Computed values

hexagonal MgCu5 [P6/mmm, hexagonal] was studied in DFT-r2SCAN, where its volume equals 14 Å³ per atom.
Within r2SCAN+SOC, Lu2CuAl3 [Cm] is found to have a formation energy of -0.5 eV atom⁻¹.
Within DFT-PBEsol, cubic Ba3InO [Pm-3m, cubic] is found to have a K_0 of 36 GPa.
monoclinic Ga2FeAsS3 [Cm, monoclinic] was studied in PBEsol+SOC (remark: not the ground state), where its density of states N(E) averaged over approximately E_F ± 0.2 eV equals 0.581 states/eV per atom, its maximum local spin moment equals 3.318 μ_B and its max. abs. orbital moment on a single atom equals 0.068 μ_B.
Within DFT-PBEsol, tetragonal CoMn2Ni [P4/mmm, tetragonal] (remark: not the ground state) is found to have a calculated VBM–CBM gap of 0.0 eV.
Within DFT-r2SCAN, Cd2Hg2ZnSTe4 [Cm] is found to have a harmonic average of the effective mass of holes over crystal directions of 0.107 m_e, a highest Γ-point phonon frequency of the simulation cell of 286.0 cm^-1 and a Cd4ZnSTe4–Hg4ZnSTe4 mixing energy (Cm endmembers as reference) of 6.546 meV/atom.
monoclinic ordered SnS0.5Te0.5Se [Cm, monoclinic] was studied in optPBE-vdW, where its volume equals 36 Å³ per atom.
Within DFT-HSE06, orthorhombic Y2ScRh3Ni3In3 [Imm2, orthorhombic] (+0.5% isotropic strain within the (010) plane) is found to have a density of states N(E) averaged over approximately E_F ± 0.4 eV of 0.459 states/eV per atom, an elastic strain energy of 0.672 meV/atom and a mean in-plane stress (negative in compression) of 1.148 GPa.
CaGaAsO [P63mc] was studied in DFT-PBEsol (remark: without LO-TO splitting), where its ω_max(Γ) equals 618 cm^-1.
orthorhombic Ru3CdAl4 [Pmmm, orthorhombic] was studied in r2SCAN+SOC, where its density of states N(E) averaged over approximately E_F ± 0.2 eV equals 0.290 states/eV per atom.
Sr2AuBi [Fm-3m] was studied in TM, where its volume equals 31 Å³ per atom.
Within SG4, K2AlF5 [P4/mmm] is found to have a volume of 17 Å³ per atom. As measured, K2AlF5 (P4/mmm) has a volume of 16.45 Å³/atom (diffraction).
Ba2AuIn3 [Cm] was studied in DFT-r2SCAN, where its volume equals 31 Å³ per atom.
Within HSE06+D3(BJ), trigonal ordered PtSe0.75S1.25 [P3m1, trigonal] (remark: doubtful: it relaxed to a cell whose proportions differ from the given one's by over 8%) is found to have a volume of 18 Å³ per atom.
Within DFT-HSE06, orthorhombic ordered Ga0.4Al0.6P0.8As0.2 [Imm2, orthorhombic] is found to have a calculated E_g^dir of 2.266 eV.
Within HSE06+D3, α-CO (pressurized to 1 GPa) (remark: doubtful: two programs disagree under rVV10) is found to have a change in cell volume of -15.36 %.